Calculated properties

## Ge₅SiN₈ (F4̄3m), +4.5% strain along the [111] axis, no transverse cell relaxation
PBEsol results
remark: doubtful
hole eff. mass (directional harmonic avg.): 1.070 mₑ

## RuNi (P4/mmm), in the unit cell of RuIr
PBE results
lowest ω_opt(Γ) (< 0 if imaginary): 133.5 cm^-1

## GeSb₂SeTe₃, two-dimensional structure, strained -1.5% along both in-plane axes
PBEsol results
⟨d_NN⟩: 2.905 Å
distance between the outermost atomic planes: 10.81 Å
minimum distance from Te to its nearest neighbors: 2.767 Å
longest center-to-vertex distance in the Te coordination polyhedron: 3.177 Å

## cobalt ditelluride, two-dimensional structure, strained +1% along both in-plane axes
AM05 results
electron work function: 4.7 eV

## 8H-carborundum (P6₃mc), under biaxial strain of +1.6% in the (101̄0) plane
PBEsol results
calculated bandgap: 1.4 eV
measured: unstrained SiC (8-layer polytype, P63mc): band gap = 2.8 eV (optical)

## TiMoN₂ (R3̄m), at p = 12 GPa
PBE results
volume strain ε_V: -3.575 %

## MnFeCo3Ni3 (P-4m2)
PBEsol results
lattice constant a: 3.510 Å
lattice parameter c: 6.883 Å
mass density: 9.077 g/cm3
⟨d_NN⟩: 2.445 Å
minimum distance from Fe to its nearest neighbors: 2.431 Å
longest center-to-vertex distance in the Fe coordination polyhedron: 2.482 Å

## Fe6Co5Ni (Pmmm)
EAM (force field) results
V/N: 11 Å³ per atom